Simulation summary

| crystal | space group | case | functional | result | lab value |
|---|---|---|---|---|---|
| LaAlGe | I41md | +1.5% uniaxial strain along [110] | DFT-PBE | lattice constant a 4.408 Å; lattice constant c 14.82 Å; density 5.503 g/cm³; mean distance to the nearest neighbour 2.754 Å; shortest distance from Al to its first shell of neighbours 2.481 Å; longest distance from Al to its first shell of neighbours 2.521 Å | unstrained LaAlGe (tetragonal, ordered alpha-ThSi2 derivative, I41md): a = 4.339, c = 14.821 Å (single crystal, 300 K, powder XRD) |
| In₂AlSbAs₂ | I4̄m2, No. 119 | - | DFT-PBE | density 4.961 g/cm³; mean distance to the nearest neighbour 2.635 Å; lattice constant a 4.371 Å; lattice constant c 18.51 Å; mean distance from the Sb site to its 4 nearest neighbours 2.809 Å | - |
| GeSc₂Se₂Te₂ | I4̄m2, No. 119 | - | DFT-r2SCAN | lattice constant a 5.783 Å; lattice constant c 10.98 Å; density 5.208 g/cm³; mean distance to the nearest neighbour 2.779 Å; shortest distance from Te to its first shell of neighbours 2.867 Å; longest distance from Te to its first shell of neighbours 2.894 Å | - |
| MoSeTe | P3m1, No. 156 | (0001) in-plane biaxial strain of +1.5% | rev-vdW-DF2 | energy relative to the unstrained cell 5.264 meV/atom; mean in-plane stress, positive in tension 2.471 GPa | - |